Within revPBE+U, Mg3ZnO4 in R-3m is found to have a mean atomic volume of 9.7 Å³/atom.

Within CHGNet 0.3.0 (machine-learned potential), an ultrathin sheet of Ba<sub>3</sub>SnO<sub>4</sub> (uniaxial strain of +2% parallel to the shortest primitive vector, no Poisson relaxation) (remark: doubtful: it relaxed to a cell whose proportions differ from the given one's by over 8%) is found to have an E<sub>strain</sub> of 1.181 meV atom⁻¹ and a uniaxial membrane stress (negative in compression) of 0.294 N/m.

Within vdW-DF-cx, Na<sub>2</sub>H<sub>3</sub>CO<sub>4</sub>F in P2<sub>1</sub>/m (+2% biaxial (010) strain at constant perpendicular cell length) is found to have a theoretical E<sub>gap</sub> of 5.30 eV.

Sn<sub>3</sub>PtS<sub>7</sub>Se in R3m (uniaxially strained by -0.5% along [0001]) was studied in DFT-PBEsol (remark: without LO-TO splitting), where its highest-frequency Γ mode without LO–TO splitting equals 336 cm⁻¹.

An ultrathin sheet of PtTe was studied in DFT-r2SCAN, where its workfunction equals 4.74 eV.

InGa2Bi3 in P3m1 (+0.8% biaxial strain in the (0001) plane) was studied in DFT-r2SCAN, where its theoretical E<sub>gap</sub> equals 0.00 eV.

Within rev-vdW-DF2, molybdenum trioxide in Cmcm (under biaxial strain of +2% in the (010) plane) is found to have a mean atomic volume of 12.9 Å³/atom. In the lab, unstrained MoO3 (Pnma) shows a volume of 12.68 Å³/atom (diffraction).

wurtzite indium arsenide was studied in DFT-PBE, where its lattice parameter a equals 4.367 angstrom, its lattice parameter c equals 7.175 angstrom, its calculated density equals 5.317 g/cm^3 and its average nearest-neighbor distance equals 2.678 angstrom. Experimentally, it has a = 4.274 Å (wurtzite). Experimentally, InAs (F-43m) has a density of 5.66 g/cm³ (300 K).

Within rVV10, GeBiSb3Te7 in P3m1 is found to have an enthalpy of formation of -0.14 eV/atom.

Within EAM (force field), Fe<sub>4</sub>Pt<sub>3</sub>Pd in Cmmm (under biaxial strain of -0.5% in the (010) plane) is found to have a mean atomic volume of 12.8 Å³/atom.

Within r2SCAN+D4, Ga<sub>2</sub>AlP<sub>2</sub>As in P3m1 is found to have a theoretical minimum direct band gap of 1.812 eV.

Within DFT-PBEsol, α-tellurium dioxide (under biaxial strain of -3% in the (100) plane) is found to have a harmonic mean of the directional hole effective masses of 1.549 m_0, an E<sub>strain</sub> of 7.583 meV atom⁻¹ and a mean in-plane stress σ<sub>∥</sub> (positive = tensile) of -2.751 GPa.

Al<sub>2</sub>PAs in P3m1 (+3% biaxial (0001) strain at constant perpendicular cell length) was studied in GFN1-xTB (tight binding), where its wavenumber of the lowest-lying optical phonon at the Brillouin zone centre (negative if imaginary) equals 74.08 cm⁻¹.

TbAl<sub>4</sub> in Imma (under biaxial strain of -1% in the (001) plane) was studied in MACE-MPA-0 (machine-learned potential), where its E<sub>strain</sub> equals 1.755 meV atom⁻¹ and its mean in-plane stress σ<sub>∥</sub> (positive = tensile) equals -1.498 GPa.

PtNiGeSi in Pm was studied in DFT-PBEsol, where its lattice parameter a equals 5.423 angstrom, its unit-cell parameter b equals 3.494 angstrom, its lattice parameter c equals 5.913 angstrom, its calculated density equals 10.51 g/cm^3, its average nearest-neighbor distance equals 2.354 angstrom and its lattice angle β of the conventional cell equals 90.12 °.

SrAl<sub>2</sub>Ga<sub>2</sub> in P-3m1 was studied in PET-MAD-S 1.6 (machine-learned potential), where its wavenumber of the lowest-lying optical phonon at the Brillouin zone centre (negative if imaginary) equals 89.03 cm⁻¹.

Within DFT-PBE, KOsCa<sub>2</sub>O<sub>6</sub> in Fm-3m is found to have a net magnetic moment μ of 0.06 μB/atom.

BaSrTiNbO<sub>6</sub> in F-43m was studied in DFT-r2SCAN, where its calculated density equals 5.921 g/cm^3, its average nearest-neighbor distance equals 2.169 angstrom, its lattice parameter a equals 8.031 angstrom and its Ti-site bond length averaged over the 6 nearest neighbours equals 2.000 angstrom.

MoWP2Cl2 in P-6m2 was studied in PBE+D3(BJ), where its calculated density equals 6.711 g/cm^3, its average nearest-neighbor distance equals 2.494 angstrom, its lattice parameter a equals 3.031 angstrom, its lattice parameter c equals 12.84 angstrom and its Cl-site bond length averaged over the 3 nearest neighbours equals 2.504 angstrom.

GePbCSn in P-4m2 (under biaxial strain of -2.4% in the (001) plane) was studied in DFT-PBE, where its (001) out-of-plane strain equals 2.879 %.

SnGeSi in Imm2 (under biaxial strain of +0.8% in the (100) plane) was studied in DFT-r2SCAN, where its theoretical E<sub>gap</sub> equals 0.00 eV.

Within PET-MAD-S 1.6 (machine-learned potential), In<sub>2</sub>AlNAs<sub>2</sub> in Imm2 is found to have a wavenumber of the lowest-lying optical phonon at the Brillouin zone centre (negative if imaginary) of 51.31 cm⁻¹.

titanium orthosilicate in F-43m was studied in DFT-PBE, where its mean atomic volume equals 20.9 Å³/atom.

Li<sub>2</sub>PdP<sub>2</sub>O<sub>7</sub> in Imma (uniaxially strained by +2.25% along [100]) was studied in PET-OMAD-S (machine-learned potential), where its E<sub>strain</sub> equals 0.445 meV atom⁻¹ and its uniaxial stress (tension positive) equals 0.492 GPa.